Calculated properties

At the r2SCAN+D4 level, LiAgTe2F10 (C2/c) shows an atomic volume of 14.0 Å3/atom.

At the r2SCAN+rVV10 level, Rb2ZrI6 (P-3m1) shows an atomic volume of 41.7 Å3/atom.

At the r²SCAN level, ZrIrSb (F-43m) shows an atomic volume of 21.1 Å3/atom.

According to r²SCAN, Ti2Fe4GaAs (P4/mmm) has an atomic volume of 11.8 Å3/atom.

According to r2SCAN+rVV10, RbTi2O3N (P-1) has an atomic volume of 14.7 Å3/atom.

According to GGA-PBE, BiCdS2Br (C2/m) has an atomic volume of 26.1 Å3/atom. As measured, BiCdS2Br (C2/m) has a volume of 24.94 Å³/atom (293 K, diffraction).

According to GGA-PBE, TlAlS2 (C2/c) has an atomic volume of 28.6 Å3/atom.

At the r²SCAN level, Th2GeO6 (I41/acd) shows an atomic volume of 13.4 Å3/atom.

According to r2SCAN0, Cs2NaLuCl6 double perovskite (Fm-3m) has an atomic volume of 30.3 Å3/atom.

According to r²SCAN, BaAuBO3 (Cmcm) has an atomic volume of 15.8 Å3/atom.

According to r2SCAN+D4, N2O3 (P212121) has an atomic volume of 14.0 Å3/atom. In experiments on it, the volume is 14.18 Å³/atom (diffraction).

At the r²SCAN level, Si3C5 (P-43m) shows an atomic volume of 9.2 Å3/atom.

According to r2SCAN+rVV10, RbAuS3 (C2/c) has an atomic volume of 26.2 Å3/atom.

At the r2SCAN+rVV10 level, TlCu4Br5 (P3m1) shows an atomic volume of 24.4 Å3/atom.

At the r²SCAN level, Tb2Rh3Cu (R-3m) shows an atomic volume of 17.2 Å3/atom.

According to r2SCAN+rVV10, Cs2MnSnTe4 (Fddd) has an atomic volume of 41.0 Å3/atom. Experiment gives Cs2MnSnTe4 (Fddd) a volume of 41.67 Å³/atom (diffraction).

At the GGA-PBEsol level, Ti2Al (P63/mmc) shows an atomic volume of 16.1 Å3/atom.

According to r²SCAN, PbMgTi2O6 (R-3) has an atomic volume of 13.5 Å3/atom.

At the r²SCAN level, Ba2Mg14Zn3 (R-3m) shows an atomic volume of 24.3 Å3/atom.

According to HSE06, CaCu2S2 (R3m) has an atomic volume of 21.6 Å3/atom.

At the r²SCAN level, RbNaSiF6 (P42/mmc) shows an atomic volume of 14.7 Å3/atom.

At the r²SCAN level, CaS2O7 (P21) shows an atomic volume of 16.8 Å3/atom.

At the r2SCAN+D4 level, P2S2I4 (C2/m) shows an atomic volume of 39.5 Å3/atom.

According to r²SCAN, Na2SbO3 (C2/m) has an atomic volume of 12.4 Å3/atom.